Simulation summary

delafossite CuFeO2 (R-3m) was studied in vdW-DF3-opt2 (remark: without LO-TO splitting), where its top optical phonon equals 672 cm-1. When it is measured, the highest zone-centre phonon is 692 cm⁻¹ (delafossite 3R rhombohedral, single crystal, 300 K, polarized micro-Raman). Within G0W0 from PBE, antifluorite Mg2Ge (Fm-3m) (on the r2SCAN structure) is found to have a calculated least direct gap of 1.66 eV. When it is measured, the smallest direct gap is 1.6 eV (fluorite, Γ15 to Γ1 transition, from optical spectra). Within SCAN, spinel Sn3N4 is found to have an elastic constant C33 of 280 GPa, an elastic constant C44 of 140 GPa and an elastic constant C66 of 140 GPa. rhombohedral TiF3 (#167) was studied in HSEsol, where its energy of formation equals -3.66 eV/atom. Measurements on TiF3 (R-3c) find a formation enthalpy of -343.1 kcal/mol (298 K). Within HISS, tetragonal TlSe (I4/mcm) (on the r2SCAN+rVV10 structure) is found to have a calculated band gap of 0.67 eV. When TlSe (I4/mcm) is measured, the band gap is 0.74 eV (298 K). tetragonal zircon BiVO4 (I41/amd) was studied in r2SCAN+D4, where its elastic constant C33 equals 290 GPa, its elastic constant C44 equals 38.2 GPa and its elastic constant C66 equals 9.0 GPa. Within AM05, karrooite (MgTi2O5) is found to have a calculated band gap of 2.82 eV. Experimentally, MgTi2O5 (Cmcm) has a band gap of 3.4 eV (pseudobrookite). Within rev-vdW-DF2, alpha-Bi2Se3 is found to have a lattice constant a of 4.173 Å and a lattice constant c of 28.896 Å. In experiments on it, a = 4.142, c = 28.64 Å (rhombohedral quintuple-layer structure, hexagonal cell, powder X-ray diffraction). Within vdW-DF3-opt2, CeNi2Al3 (#191) is found to have a lattice constant a of 5.264 Å and a lattice constant c of 4.018 Å. Measurements on it find a = 5.28, c = 4.04 Å (CaCu5 type superstructure). β-Bi2Mo2O9 was studied in r²SCAN, where its energy of formation equals -1.86 eV/atom. Within PBE0, Ag2Nb(S2)(P2S6) (#62) is found to have an energy of formation of -0.49 eV/atom. Rb2TeI6 (Fm-3m) was studied in r2SCAN+rVV10, where its volume equals 43.1 Å³/atom. CeSi (Pnma) was studied in r2SCAN+D3, where its energy of formation equals -0.73 eV/atom. Within OFR2, rhombohedral Sb (R-3m) is found to have a longitudinal speed of sound of 3.64 km/s, a transverse speed of sound of 2.07 km/s and a Debye temperature of 209 K. Experimentally, it has a longitudinal speed of sound of 3140 m/s (α-As type), a transverse speed of sound of 1800 m/s (295 K) and a Debye temperature of 211 K (rhombohedral). Within HSE, Na2ZnGe2Se6 (I4/mcm) is found to have a calculated least direct gap of 2.58 eV. Within vdW-DF3-opt2, CsCl-type TiOs is found to have a volume of 14.5 Å³/atom. As measured, it has a volume of 14.61 Å³/atom (diffraction).